MgSe (No. 59) by DFT (r2SCAN) => a 4.220 Å, lattice constant b 12.99 Å, lattice parameter c 6.137 Å, density 3.058 g/cm³, ⟨d_NN⟩ 2.558 Å [expt.: MgSe (phase not stated): density 4.268 g/cm³]
HgO6Zn5 (No. 12) by hybrid DFT (HSE06) => lowest optical-branch frequency at the BZ center (negative for an imaginary mode) 38.06 cm⁻¹
Rb2NaCaF6 (Fm-3m), at 12 GPa by PET-OMAD-S (machine-learned potential) => lowest optical-branch frequency at the BZ center (negative for an imaginary mode) -104.8 cm⁻¹
HfSSe (No. 164), 2 + 2 superlattice by rev-vdW-DF2 => mean atomic volume 23.4 Å³/atom
AlB2-type B2V (No. 191), +3% uniaxial strain along [0001] by N12 => mean atomic volume 7.9 Å³/atom [expt.: unstrained B2V (P6/mmm): volume 7.82 Å³/atom (diffraction)]
At3In (No. 12) by r2SCAN+D3(BJ) => formation energy per atom -0.73 eV per atom
Cd2Na4S2SeTe (No. 8) by PET-OMat-S (machine-learned potential) => formation energy per atom -0.88 eV per atom
CaO8Tc2 (No. 164) by rVV10 (remark: without LO-TO splitting) => highest phonon wavenumber at q = 0 (without LO–TO splitting) 932 cm⁻¹